the monoclinic InAlPAs (010) surface [Pm] (18.4 Å film) was studied in GGA-PBE (remark: doubtful: it includes the strain energy of another functional's geometry), where its surface energy per unit area equals 0.62 J m⁻².
A 2D sheet of tungsten(IV) selenide was studied in GGA-PBE, where its IP equals 5.07 eV.
A sheet of InGaS2 [R3m] (3 layers) was studied in HSE06@PBE (remark: doubtful), where its IP equals 6.70 eV.
Within LAK, tin-site lead in trigonal SnGe [P3m1] (1 in 18) is found to have a calculated highest occupied to lowest unoccupied eigenvalue gap of 0.000 eV.
Within GGA-PBE, the (100) surface of MoGeSi [I4mm] (8.2 Å film) is found to have a mean density of states in a window of roughly ±0.2 eV centred on EF of 0.666 states/eV per atom.
Within DFT-LDA, Al substituting for Mo in WMoS2Te2 [Cm] (1 in 6) is found to have a calculated maximum gap around the Fermi energy of 0.302 eV and a calculated highest occupied to lowest unoccupied eigenvalue gap of 0.000 eV.
hexagonal MgLaGa [P-62m] was studied in GGA-PBEsol (remark: doubtful: it includes the strain energy of another functional's geometry), where its heat of formation equals -0.48 eV/atom.
Within r2SCAN meta-GGA, the tetragonal lutetium nickel borocarbide (100) surface [I4/mmm] (6.9 Å film) is found to have a vacuum work function of 4.31 eV.
hexagonal Co3Pd [P-6m2] was studied in GGA-PBEsol, where its unit-cell edge length a equals 2.563 Å and its lattice constant c equals 8.145 Å.
Within r2SCAN+rVV10, a neutral N vacancy (next to 1 Nb and 4 Ti) in TiNbCN [P-6m2] (36-atom cell, from the pure elements) is found to have a defect formation enthalpy ΔHf of 3.64 eV.
Within r2SCAN meta-GGA, FeCoPtNi [P4/mmm] is found to have a mean density of states in a window of roughly ±0.4 eV centred on EF of 0.642 states/eV per atom, a spin polarization near EF of -50.60 % and a largest atomic spin magnetic moment of 3.193 μ_B.
Within MACE-MPA-0 (machine-learned potential), a neutral missing tin atom in orthorhombic SnGeO4 [Pnc2] (24-atom cell, from the pure elements) is found to have a defect formation enthalpy ΔHf of 10.49 eV.
cubic Ba2NbRuO6 [Fm-3m] was studied in PW91, where its volume per atom equals 13.5 Å³/atom.
Within r2SCAN+D3(BJ)-ATM, a neutral tungsten-on-niobium antisite defect in trigonal NbWMo [P3m1] (27-atom cell) is found to have a mean density of states in a window of roughly ±0.4 eV centred on EF of 0.444 states/eV per atom.
the orthorhombic HfTi2N3 (001) surface [Immm] (9.3 Å film) was studied in GGA-PBE, where its mean density of states in a window of roughly ±0.2 eV centred on EF equals 0.358 states/eV per atom.
orthorhombic KRbMg4As2S2 [C222] was studied in mBJ, where its conduction-band effective mass equals 0.27 m_0.
Within PBE+D3(BJ), the (11-20) surface of BaSrZnAs2 [P3m1] (8.7 Å film) is found to have a calculated Eg^dir of 0.941 eV.
Within r2SCAN meta-GGA, hexagonal Ge3Sn3N8 [P-6] is found to have a conduction-band effective mass of 0.18 m_0.
Within revPBE, a neutral H interstitial in YNbO4 [P2/c] (24-atom cell) is found to have a total spin magnetic moment of the cell of 1 μ_B and a largest atomic spin magnetic moment of 0.247 μ_B.
A neutral missing tellurium atom (site 2 of 5) in monoclinic Hg4ZnTe5 [Cm] (30-atom cell, from the pure elements) was studied in PET-OMAD-S (machine-learned potential), where its defect formation enthalpy ΔHf equals 1.71 eV.
Cd substituting for Al in Fe3AlH [Pm-3m] (14.3% Cd) was studied in GGA-PBEsol, where its unit-cell edge length a equals 3.668 Å, its average distance from the dopant site to its 12 nearest neighbors equals 2.644 Å and its volume change per atom equals 1.595 %.
tetragonal EuAl2Ga2 [I4/mmm] was studied in GGA-PBEsol (remark: doubtful: it includes the strain energy of another functional's geometry), where its mixing energy relative to EuGa4 and EuAl4 in the I4/mmm structure equals -75.72 meV atom⁻¹.
Within HSE06 hybrid DFT, a neutral S vacancy in CdPbSSe [R3m] (28-atom cell) is found to have a calculated maximum gap around the Fermi energy of 0.812 eV and a calculated highest occupied to lowest unoccupied eigenvalue gap of 0.812 eV.
Within GGA-PBE, the tetragonal HfTiN2 (110) surface [P4/mmm] (6.6 Å film) is found to have a surface energy per unit area of 1.36 J m⁻².
Within vdW-DF-cx, a sheet of WSSe [P-3m1] (1 layer) (remark: doubtful) is found to have an IP of 5.88 eV.
Within GGA-PBEsol, rhombohedral copper indium selenide [R3m] is found to have a mean density of states in a window of roughly ±0.2 eV centred on EF of 0.129 states/eV per atom.
Within r2SCAN meta-GGA, a neutral missing zirconium atom in cubic Zr6AlSn [Pm-3] (32-atom cell, from the pure elements) is found to have a defect formation enthalpy ΔHf of 1.87 eV.
Within PET-OMAD-S (machine-learned potential), Ga substituting for Ge in B20 CoGe [P213] (1 in 16) is found to have an energy of substitution of -0.15 eV.
Within DFT-LDA, BiSbTeSe2 [R3m] is found to have a compression modulus of 45 GPa. Experimentally, BiSbTeSe2 (alloy, R-3m) has a bulk modulus of 46.5 GPa (high-pressure X-ray diffraction).
Within GGA-PBEsol, lautite (CuAsS) [Pnma] is found to have a unit-cell edge length a of 11.25 Å, a b-axis length of 3.755 Å, a lattice constant c of 5.356 Å, a crystal density of 5.005 g/cm³, a nearest-neighbor distance averaged over all atoms of 2.261 Å and a minimum interatomic distance of 2.252 Å. Experiment gives it a = 11.347, b = 3.753, c = 5.453 Å (298 K, diffraction, on the paper's own axes). Experiment gives CuAsS (lautite, Pna21) a density of 4.9 g/cm³ (measured).
the tetragonal ZrMoTe8 (100) surface [P422] (13.1 Å film) was studied in revPBE (remark: doubtful: it includes the strain energy of another functional's geometry), where its surface energy per unit area equals 0.12 J m⁻².
Within DFT-LDA, zinc-blende InP [F-43m] is found to have a conduction-band effective mass of 0.04 m_0. As measured, InP (F-43m) has an electron mass of 0.077 m_e (at Γ).